Computed values

Within GGA-PBE, Cs substituting for Ba in BaCr2As2 in I4/mmm (1 in 5) is found to have a lattice parameter along the a axis of 3.941 Å, a c lattice constant of 14.11 Å, a mean distance between the dopant and its 8 nearest neighbours of 3.469 Å and a change in cell volume per atom of 1.387 %. Within PBE+D3(BJ), Se6Sn2Ti in P-3m1, #164 is found to have a lattice parameter along the a axis of 3.739 Å and a c lattice constant of 17.92 Å. Pb5SSe4 in Immm was studied in r²SCAN, where its lattice parameter along the a axis equals 4.338 Å, its cell parameter along the b axis equals 6.143 Å and its c lattice constant equals 21.70 Å. Within r²SCAN, Al substituting for Ge (Al_Ge) in CGeTi2 MAX phase (25% Al doping) is found to have a lattice parameter along the a axis of 3.081 Å, a c lattice constant of 13.10 Å, a mean distance between the dopant and its 12 nearest neighbours of 2.979 Å and a change in cell volume per atom of 1.049 %. Within r²SCAN, Ta substituting for Hf (Ta_Hf) in CHfNTi in R3m, #160 (1 of 7 replaced) is found to have a lattice parameter along the a axis of 3.136 Å, a c lattice constant of 15.33 Å, a mean distance between the dopant and its 6 nearest neighbours of 2.219 Å and a change in cell volume per atom of -0.718 %. CoRuCuAl in I-4m2 was studied in GGA-PBEsol, where its lattice parameter along the a axis equals 3.743 Å and its c lattice constant equals 6.968 Å. BiSb3Se2Te4 in Cm, #8 was studied in PBE+D3(BJ), where its lattice parameter along the a axis equals 19.71 Å, its cell parameter along the b axis equals 4.208 Å, its c lattice constant equals 7.297 Å, its crystal density equals 6.871 g cm⁻³, its mean distance to the closest neighbouring atom equals 2.983 Å and its conventional-cell β equals 97.00 deg. cerium monosilicide (CeSi) in Pnma, #62 was studied in GGA-PBE, where its lattice parameter along the a axis equals 8.180 Å, its cell parameter along the b axis equals 3.889 Å, its c lattice constant equals 5.852 Å, its crystal density equals 6.001 g cm⁻³, its mean distance to the closest neighbouring atom equals 2.755 Å and its shortest interatomic distance d_min equals 2.474 Å. Measurements on it find a = 8.3, b = 3.955, c = 5.952 Å (diffraction, on the paper's own axes) and a density of 5.67 g/cm³ (X-ray density).